{"formula": "Ca1 Ga3 Li1 Ru1", "sg": "R3m", "case": "-0.75% biaxial strain in the (0001) plane", "xc": "hybrid DFT (HSE06)", "atomic volume [Å³ per atom]": 17}
{"formula": "Bi2AsSeS", "sg": "C2/m", "xc": "SevenNet-l3i5 (machine-learned potential)", "atomic volume [Å³ per atom]": 29}
{"formula": "TaPdAl", "sg": "I4mm", "xc": "HSE03", "atomic volume [Å³ per atom]": 15}
{"formula": "CaYTeSe", "sg": "R3m", "xc": "DFT (LDA)", "atomic volume [Å³ per atom]": 26}
{"formula": "rhombohedral stannous telluride", "expt.": "SnTe (Fm-3m): volume 31.11 Å³/atom (diffraction)", "xc": "PET-OMAD-S (machine-learned potential)", "atomic volume [Å³ per atom]": 31}
{"formula": "Co1 Mo1 P1", "sg": "P-62m", "xc": "SOGGA", "atomic volume [Å³ per atom]": 12}
{"formula": "MnAu5", "sg": "Cmmm", "xc": "PET-OMat-S (machine-learned potential)", "atomic volume [Å³ per atom]": 17}
{"formula": "Cu1 In1 Se3 Zn1", "sg": "Cm", "xc": "PET-OMat-S+D3(BJ) (machine-learned potential)", "atomic volume [Å³ per atom]": 24}